ScCoPdIn (F-43m) by r2SCAN meta-GGA -> density of electronic states g(E) within roughly 0.2 eV on either side of the Fermi level 0.344 states/eV per atom, mean carrier speed at the Fermi energy 5.733 10⁵ m/s, spin polarization around the Fermi energy 29.52 %, maximum spin magnetic moment on a single atom 1.566 μB
Cd2Mg3ZnTe6 (P1) by PBEsol+U (remark: doubtful: it includes the strain energy of another functional's geometry) -> CdZn$_{2}$Te$_{3}$–CdMg$_{2}$Te$_{3}$ mixing energy (Cc endmembers as reference) 4.627 meV/atom
Cu1 Pt4 (I4/m), under biaxial strain of +1.6% in the (001) plane by r²SCAN+SOC -> average volume per atom 15 A^3/atom
cubic monostrontium ruthenate (Pm$\bar{3}$m) by DFT (PBEsol) -> magnetization M 0.3 μ_B/atom; vs expt.: SrRuO3 (orthorhombic perovskite, Pnma): saturation moment per atom 0.28 μB
Mg4Se3S (Pm-3m) by PET-OMAD-S+D3(BJ) (machine-learned potential) -> average volume per atom 19 A^3/atom
Fe2 Ni1 Re1 (P4/mmm), at 2.5 GPa by LDA+SOC -> theoretical E$_{g}$ 0.0 eV
Al1 B4 Fe4 Ga1 (C2/m) by DFT (PBEsol) (remark: doubtful: it relaxed to a cell whose proportions differ from the given one's by over 8%) -> Fe$_{2}$AlB$_{2}$–Fe$_{2}$GaB$_{2}$ mixing energy (Cmmm endmembers as reference) -1.953 meV/atom, ν$_{VRH}$ 0.278, longitudinal sound velocity v$_{l}$ (polycrystalline) 7.417 km/s, aggregate shear-wave velocity V$_{S}$ 4.110 km/s, Θ$_{D}$ (elastic) 657.4 K
Ga2 Hg1 S2 Se2 (C2), [100], [010] shear strain component = +4.5% by PET-OMat-S (machine-learned potential) -> E$_{strain}$ 4.425 meV/atom, shear stress σ$_{s}$ 1.221 GPa
Co1 Gd2 Ir5 Pt4 (Immm) by DFT (PBEsol) -> density of electronic states g(E) within roughly 0.4 eV on either side of the Fermi level 0.913 states/eV per atom, spin polarization around the Fermi energy -15.81 %, Voigt–Reuss–Hill shear modulus 95.19 GPa, polycrystalline Young's modulus (Hill) 250.5 GPa, Γ-point frequency of the computational cell's topmost phonon branch 265.2 cm⁻¹, maximum spin magnetic moment on a single atom 6.939 μB
H5 K2 Sc1 (P4/mmm) by BLYP (remark: doubtful) -> average electron effective mass 1.19 m_e
Bi2 Se2 Te1 (C2/m) by BEEF-vdW -> average volume per atom 34 A^3/atom; vs expt.: Bi2 Se2 Te1 (R-3m): volume 29.43 Å³/atom (diffraction)
N4 Pt1 Si4 Zn1 (P4$_{2}$/mcm) by HISS -> theoretical lowest direct bandgap 2.863 eV, m$_{h}$* (harmonic average over directions) 1.811 m_e, C11 42.88 GPa, C12 41.14 GPa, C13 50.33 GPa, C33 75.00 GPa
TiNbCN (P-3m1), on the lattice of TiMoCN by AM05 -> density of electronic states g(E) within roughly 0.2 eV on either side of the Fermi level 0.406 states/eV per atom
Cs1 K1 S1 Se1 (P3m1) by rMS-RPBEl -> E$_{form}$ -1.0 eV per atom
LaRh2Si2N (I4/mmm) by r²SCAN+D3(BJ) -> density of electronic states g(E) within roughly 0.2 eV on either side of the Fermi level 0.333 states/eV per atom
HoCo3B2 (P6/mmm), +3% uniaxial strain along [11-20], other dimensions held by PBEsol+SOC (remark: doubtful: the cells may be in different spin or electronic states, so their differences needn't come from the stated change) -> density of electronic states g(E) within roughly 0.2 eV on either side of the Fermi level 1.240 states/eV per atom, maximum absolute site-resolved orbital moment m$_{orb}$ 3.175 μB